LiCdBO3 (P-1)
functional: r2SCAN
V/N: 10.9 Å³/atom
measured: volume 10.99 Å³/atom (diffraction)

Ag5Fe3Ga2S10 (Pm)
functional: r2SCAN
V/N: 21.1 Å³/atom

ClFSn (Pnma)
functional: r2SCAN+rVV10
net spin moment: 0.00 μB per atom

CrAt3 (R-3)
functional: r2SCAN+rVV10
net spin moment: 0.75 μB per atom

Cu5GdIn (Pnma)
functional: r2SCAN
ρ: 9.12 g/cc
energy above the convex hull of competing phases: 6 meV atom⁻¹
cohesive energy of the solid: 3.93 eV atom⁻¹
DOS at the Fermi level: 0.53 per eV per atom

O6Te2Ti (P3)
functional: HSE06
calculated min. direct gap: 4.30 eV

Cl4CuLa (I4_1/a)
functional: HSE06
calculated energy band gap: 4.01 eV

NiPdTe (Pnma)
functional: r2SCAN
net spin moment: 0.00 μB per atom

AgF6MoNi (R3)
functional: r2SCAN+U
ρ: 4.99 g/cc
energy above the convex hull of competing phases: 42 meV atom⁻¹

Na2O2Pd (C2/m), no spin
functional: r2SCAN+rVV10
heat of formation: -1.23 eV atom⁻¹

RbAs2F7 (C2/c)
functional: r2SCAN
V/N: 16.7 Å³/atom

Gd3Pt4Se (P4/mmm)
functional: r2SCAN
net spin moment: 0.89 μB per atom

KPb2AcO6 (Pmn21)
functional: r2SCAN
V/N: 15.3 Å³/atom

AuBa2Tl (Cmcm)
functional: r2SCAN
ρ: 8.18 g/cc
cohesive energy of the solid: 2.94 eV atom⁻¹
DOS at the Fermi level: 0.786 per eV per atom

A15 Cr3Ir, no spin
functional: PBE
V/N: 12.5 Å³/atom
measured: Cr3Ir (Pm-3n): volume 12.71 Å³/atom (diffraction)

CaCdGe (P-62m)
functional: r2SCAN
net spin moment: 0.00 μB per atom

CoCuO6Se2 (P2_1/c)
functional: r2SCAN+U
V/N: 11.5 Å³/atom

Cl6CrRb2V (I4/mmm)
functional: r2SCAN+rVV10
net spin moment: 0.00 μB per atom

BaS3Ti (Cmc2_1)
functional: HSE06
calculated energy band gap: 0.78 eV
measured: BaS3Ti (quasi-1D hexagonal, P63cm): band gap 0.35 eV (polarised infrared transmission)

As3Mn2O12Pr (P3)
functional: r2SCAN
V/N: 11.2 Å³/atom

Br2ITl (R-3m)
functional: HSE06
calculated min. direct gap: 2.70 eV
calculated band gap with SOC: 2.19 eV

BMg3N3 (P6_3/m)
functional: r2SCAN
V/N: 12.8 Å³/atom
measured: BMg3N3 (P63/mmc): volume 12.46 Å³/atom (diffraction)

B2O3 (P3_2)
functional: the Bethe-Salpeter equation (on r2SCAN's bands)
Eb^BSE (lowest singlet exciton): 1.101 eV
energy separation from S1 to the first bright excitonic state: 11 meV
offset above S1 of the lowest singlet exciton that is not optically dark: 0.000 meV
total oscillator strength of the lowest bright exciton: 0.92 per nm³
oscillator strength f of the lowest-energy bright exciton, maximized over light polarization: 1.4 per nm³
singlet–triplet energy gap ΔEST: 211.6 meV

Cr2MnSe6V (R-3)
functional: r2SCAN
highest magnetic moment on any atom: 4.16 μB
magnetisation μ0M: 0.67 T
absolute spin polarisation at the Fermi level: 100 %
energy by which FM order is favored over the best competing order: 15 meV per magnetic atom

BiBr2SeTl (Pnma)
functional: r2SCAN+rVV10
net spin moment: 0.00 μB per atom

F6ScTl3 (P4/mnc)
functional: HSE06
calculated min. direct gap: 4.79 eV

ReB2-type B2Mn (P6_3/mmc)
functional: r2SCAN
V/N: 7.7 Å³/atom
measured: B2Mn (P6/mmm): volume 7.93 Å³/atom (diffraction)

MnW2I8 (C2/m)
functional: r2SCAN+U+rVV10
ρ: 5.91 g/cc
energy above the convex hull of competing phases: 113 meV atom⁻¹

Lu2CI2 (P-4m2)
functional: r2SCAN+rVV10
net spin moment: 0.00 μB per atom

CCaO3 (R32)
functional: optB86b-vdW
V/N: 12.4 Å³/atom
measured: CCaO3 (R-3c): volume 12.29 Å³/atom (298 K, diffraction)

ferroelectric RbH2PO4 (Fdd2)
functional: r2SCAN
heat of formation: -1.96 eV atom⁻¹
measured: RbH2PO4 (I-42d): formation enthalpy -1562.9 kJ/mol, or -2.0248 eV/atom (298 K)

AcNbO6Ra2 (R3)
functional: r2SCANh
net spin moment: 0.00 μB per atom